Calculated properties

Zr2TaVN2 [P4mm] was studied in LAK, where its density of states within about 0.4 eV of the Fermi energy equals 0.414 states/eV per atom.
AlGaSnBi2 [P4/nmm] (m/n superlattice, m = 1, n = 1) was studied in DFT (PBEsol), where its reflectivity R(λ = 589 nm) equals 82.46 %, its refractive index at a wavelength of 589 nm equals 1.859, its extinction coefficient k at 589 nm equals 5.851, its refractive index at a wavelength of 193 nm equals 0.353 and its extinction coefficient k at 193 nm equals 2.023.
Rb2MnBr2Cl2 [Cmm2] (2 + 2 superlattice) was studied in DFT (PBEsol) (remark: not the ground state), where its volume per atom equals 31.0 A^3/atom.
Within DFT (r2SCAN), Ga4P2SbAs [Pm] (m/n superlattice, m = 2, n = 2) is found to have a volume per atom of 22.8 A^3/atom.
Within HSEsol, Ti2Co2SiGe [Pmc2_1] (m/n superlattice, m = 4, n = 4) is found to have a calculated E_gap of 0.00 eV.
Within DFT (r2SCAN), SiGe [P2_1] (m/n superlattice, m = 4, n = 4) is found to have a volume per atom of 19.5 A^3/atom.
Within DFT (r2SCAN), TaNbCo4 [Pmma] (m/n superlattice, m = 2, n = 2) is found to have a density of states within about 0.4 eV of the Fermi energy of 1.387 states/eV per atom.
In experiments on BiTaO4 (Pnna), the volume is 13.72 Å³/atom (diffraction). bismuth tantalate [I4_1/amd] was studied in hybrid DFT (HSE06), where its volume per atom equals 15.7 A^3/atom.
BaSrEuBi2 [P2/m] (m/n superlattice, m = 1, n = 1) was studied in TASK, where its total magnetic moment per atom equals 1.40 Bohr magnetons per atom.
TaCo4Cu [F-43m] was studied in DFT (PBEsol), where its E_form equals -0.10 eV per atom.
Mn2NiPdAl4 [Pmmm] (m/n superlattice, m = 1, n = 1) was studied in DFT (PBEsol), where its Ni–neighbour distance averaged over the 12 closest atoms equals 2.626 Å.
Within DFT (PBEsol), In2Ga2P2AsSb [C2] (1 + 1 superlattice) is found to have a volume per atom of 25.3 A^3/atom.